DFT results

1. Be2Zn2SeTe3 (Cm, No. 8): r2SCAN+D4 mean electronic dielectric constant ε_∞ 7.102, mean long-wavelength refractive index 2.665
2. RuAl2 (I4/mmm, No. 139), +1.5% [001] uniaxial strain: PET-OMAD-S (machine-learned potential) (remark: without LO-TO splitting) highest phonon wavenumber at q = 0 (without LO–TO splitting) 418 cm⁻¹
3. AgScSiSe4 (I-4, No. 82): r2SCAN ΔE_f -0.86 eV atom⁻¹
4. ZrTiMo2Si4 (Pm, No. 6): LDA+SOC (remark: doubtful: it includes the strain energy of another functional's geometry) ΔE_f -0.58 eV atom⁻¹
5. W2CoCu (Pmm2): PBEsol near-Fermi-level density of states (DOS, window half-width ≈ 0.2 eV) 0.787 states/eV per atom, average v_F 3.329 10⁵ m/s, isotropically averaged Drude plasma energy 4.852 eV, directionally averaged resistivity–mean free path product 8.501 10⁻¹⁶ Ω m²
6. Be2SeTe (I-42d), +2.25% biaxial strain in the (100) plane: r2SCAN+D3(BJ) (remark: without LO-TO splitting) highest phonon wavenumber at q = 0 (without LO–TO splitting) 565 cm⁻¹
7. Nb3MoRu2 (Cmmm, No. 65), (001) in-plane biaxial strain of -1.5%: PBEsol average volume per atom 15.5 Å3/atom
8. B2 PdCu: HSE06 average volume per atom 13.5 Å3/atom; vs experimental value: volume 13.34 Å³/atom (diffraction)
9. wurtzite ZnSe, +3.6% shear deformation between [11-20] and [1-100]: TASK theoretical energy gap 2.85 eV; vs experimental value: unstrained ZnSe (wurtzite, P63mc): band gap 2.8 eV (0 K, direct)
10. Zn8S6TeSe (Pm, No. 6): HSE06 electron effective mass 0.18 mₑ
11. 2H-WS2 (P63/mmc, No. 194), -1% [1-100] uniaxial strain: rev-vdW-DF2 average volume per atom 17.9 Å3/atom; vs experimental value: unstrained WS2 (P63/mmc): volume 17.68 Å³/atom (diffraction)
12. KGaO2 (P63/mmc): PBEsol bulk modulus K 119 GPa
13. zircon-type ScVO4 (I41/amd): r2SCAN second-order elastic constant C33 316.5 GPa, second-order elastic constant C44 32.88 GPa, ν (Hill average) 0.356, polycrystalline P-wave velocity 7.886 km/s, S-wave velocity of the polycrystalline material 3.723 km/s, θ_D from the mean sound velocity 547.8 K
14. NiAlGe (F-43m, No. 216): rev-vdW-DF2 lowest optical phonon frequency at Γ (imaginary shown as negative) 194.4 cm⁻¹
15. Sn4PbS2Se3 (Imm2, No. 44): LDA (remark: doubtful: it includes the strain energy of another functional's geometry) excess enthalpy over a mechanical mixture of Immm Pb5S2Se3 and Immm Sn5S2Se3 9.984 meV per atom
16. Ag2HgPbSe2Te2 (Fmm2, No. 42): PBEsol (remark: without LO-TO splitting) highest phonon wavenumber at q = 0 (without LO–TO splitting) 166 cm⁻¹